Calculated properties

| Formula | Symmetry | measured | Functional | Bulk modulus [GPa] |
|---|---|---|---|---|
| beta-trimagnesium diarsenide | P-3m1, trigonal | - | r2SCAN+rVV10 | 60 |
| Cu3FeO9Rh4 | R3m, rhombohedral | - | r2SCAN+U | 194 |
| diamond (carbon) | - | bulk modulus = 442 GPa (diamond) | r2SCAN | 451 |
| LiCo4CuSi2 | P4/mmm | - | r2SCAN | 168 |
| Fe2Nb4O13 | C2/m, monoclinic | - | r2SCAN | 150 |
| BaO6Ru2 | P-31m, trigonal | - | r2SCAN | 100 |
| NaCu3MnTeO6 | C2 | - | r2SCAN+U | 99 |
| C-type yttrium(III) oxide | - | bulk modulus = 146 GPa (powder, equation of state) | r2SCAN | 149 |
| Be4TiV | F-43m, cubic | - | r2SCAN | 137 |
| Fe10Ge2Y | I4/mmm, tetragonal | - | r2SCAN | 126 |
| HNiPd5Tl2 | P4/mmm, tetragonal | - | PBEsol | 166 |
| Mn2RuSn | I-4m2, tetragonal | - | r2SCAN | 134 |
| N3RhTi4 | R-3m, rhombohedral | - | r2SCAN | 250 |
| Fe3MnO10P2 | P-1, triclinic | - | r2SCAN+U | 122 |
| BaKLaO9ReTi2 | P3m1, trigonal | - | r2SCAN+U | 191 |
| AlBBeO6Zr | P-1, triclinic | - | r2SCAN | 228 |